With HSE06@PBE, we obtain for monoclinic SnGe₄SiN₈ in #6 (-1.6% uniaxial strain along [100]) a computed smallest direct gap of 3.352 eV.
Calculations on cubic Zn₂Ge in #225 with PET-OMat-S (machine-learned potential) (remark: without LO-TO splitting) yield an ω_max(Γ) of 134 cm⁻¹.
With GGA-PBE, we obtain for rhombohedral CrCo₁₀Cu₄Sn₅ in #166 an E_form of 0.08 eV per atom.
With MACE-MPA-0 (machine-learned potential), we obtain for rhombohedral ErTlSeTe in #160 an E_form of -1.23 eV per atom.
With GGA-PBEsol, we obtain for rock-salt SrTe in Fm-3m (-3.6% biaxial strain in the (111) plane) an E_strain of 17.80 meV/atom and an average in-plane normal stress (+ tensile, − compressive) of -2.277 GPa.
Calculations on MoCrS4 in P-6m2 (+1.2% biaxial strain in the (0001) plane) with SevenNet-0+D3(BJ) (machine-learned potential) yield a minimum optical phonon frequency ω_min at the Γ point (imaginary modes negative) of 35.14 cm⁻¹.
Calculations on Hg2AsBr in P3m1 with PET-MAD-S 1.6 (machine-learned potential) yield a B0 of 32 GPa.
Calculations on orthorhombic La₂ScV in #25 with SCAN (remark: doubtful: it includes the strain energy of another functional's geometry) yield an E_form of 0.41 eV per atom.
Experiment gives unstrained CuTaS3 (Pnma) a volume of 19.80 Å³/atom (diffraction). With GGA-PBEsol, we obtain for CuTaS3 in Pnma (+1% biaxial strain in the (001) plane) a cell volume per atom of 19.2 A^3/atom.
With DFT-LDA, we obtain for Li2NbBiO6 in R3 (+2% uniaxial strain along [0001], other dimensions held) a mean nearest-neighbor separation of 2.003 Å, a smallest first-neighbour distance of lithium of 2.091 Å and a largest Li–ligand distance in the first coordination shell of 2.303 Å.
With GGA-PBEsol, we obtain for tetragonal InCuO in #95 (at 6 GPa) (remark: doubtful: it relaxed to a cell whose proportions differ from the given one's by over 8%) a cell volume per atom of 16.1 A^3/atom.
Calculations on monoclinic ordered GeS₀.₅Se₁.₅ in #5 (-2.4% biaxial strain in the (001) plane) with GGA-PBEsol yield a CBM effective mass of 0.52 m0.
Measurements on unstrained MgCl2 (R-3m) find a volume of 21.88 Å³/atom (diffraction). With PBE+D3(BJ), we obtain for α-MgCl2 in R-3m (+2% biaxial strain in the (0001) plane) a cell volume per atom of 22.7 A^3/atom.
Calculations on monoclinic AsPTe₃ in #12 with PET-OMAD-S+D3(BJ) (machine-learned potential) yield a Hill shear modulus of 23.65 GPa, a Hill-averaged Young's modulus of 60.33 GPa and a Poisson's ratio (Voigt–Reuss–Hill average) of 0.276.
With GLLB-SC, we obtain for trigonal MgHg₃Zn₂S₆ in #156 (on the lattice of CdHg3Zn2S6) a computed band gap Eg of 1.10 eV.
With r²SCAN, we obtain for cubic iron platinum in #221 (remark: not the ground state; without LO-TO splitting) an ω_max(Γ) of 167 cm⁻¹.
Measurements on BaTiO3 (P4mm) find a longitudinal speed of sound of 5.47 km/s (ceramic, poled, along poling axis) and a transverse speed of sound of 2.9 km/s. Measurements on BaTiO3 (tetragonal, P4mm) find a Poisson's ratio of 0.332 (293 K, polycrystal average from single-crystal data). Calculations on cubic BTO with r²SCAN yield a Poisson's ratio (Voigt–Reuss–Hill average) of 0.231, a longitudinal sound speed in the polycrystalline material of 7.527 km s⁻¹, a polycrystalline shear wave velocity of 4.454 km s⁻¹ and a Debye temperature ΘD from the average sound velocity of 628.3 K.
With GGA-PBE, we obtain for rhombohedral Mg₂Cd₄ZnS₇ in #166 (-2% biaxial strain in the (0001) plane) a cell volume per atom of 18.9 A^3/atom.
Calculations on GeSiO4 in Cmmm with GW (G0W0 from PBE) yield a computed band gap Eg of 5.54 eV.
Experiment gives unstrained KTaO3 (Pm-3m) a smallest direct gap of 4.15 eV (295 K, spectroscopic ellipsometry). With GGA-PBEsol, we obtain for cubic perovskite KTO (+1.6% biaxial strain in the (111) plane) a computed smallest direct gap of 2.540 eV.
Calculations on monoclinic CdMn₂ZnTe₄ in #8 (+1% biaxial strain in the (001) plane) with MACE-MPA-0 (machine-learned potential) yield a cell volume per atom of 33.4 A^3/atom.
With GFN1-xTB (tight binding), we obtain for In3Ga5N8 in Pm (remark: without LO-TO splitting) an ω_max(Γ) of 471 cm⁻¹.
Calculations on cubic Li₂AgAl in #216 with r²SCAN (remark: without LO-TO splitting) yield an ω_max(Γ) of 394 cm⁻¹.
With r²SCAN, we obtain for RbKNb2O6 in P4/mmm (+1.6% uniaxial strain along [001]) a CBM effective mass of 0.42 m0.
Calculations on tetragonal FeMnCdPb in #99 (at 3 GPa) with DFT-LDA yield a magnetic moment of 1.53 μ_B/atom.
Calculations on orthorhombic ordered Si₀.₅Ge₀.₅ in #53 (-2% biaxial strain in the (001) plane) with PET-MAD-S 1.6 (machine-learned potential) yield a minimum optical phonon frequency ω_min at the Γ point (imaginary modes negative) of 81.35 cm⁻¹.
With WC, we obtain for cubic ordered Sc₀.₇₅In₀.₂₅N in #221 (-1.6% biaxial strain in the (001) plane) (remark: doubtful: the gap is so narrow that the bands may be inverted) a CBM effective mass of 0.28 m0.
Calculations on tetragonal BaSrIrO₄ in #107 with r²SCAN yield an E_form of -2.14 eV per atom.
In experiments on unstrained Fe2C (χ, C2/c), the saturation moment per atom is 1.17 μB. With r²SCAN, we obtain for orthorhombic diiron carbide in #58 (+3% biaxial strain in the (100) plane) a magnetic moment of 1.27 μ_B/atom.
Calculations on a sheet of SnSe (+1% biaxial strain in its plane) with GGA-PBEsol yield an E_strain of 1.969 meV/atom and a mean normal membrane stress (tension positive) of 0.699 N/m.
With PBE0@PBE, we obtain for an atomically thin sheet of lead selenite (+1.5% biaxial strain in its plane) a computed band gap Eg of 5.60 eV.
Calculations on hexagonal CsGe₃VO₉ in #188 with PBE+U yield an a of 7.148 Å and a unit-cell edge length c of 10.03 Å.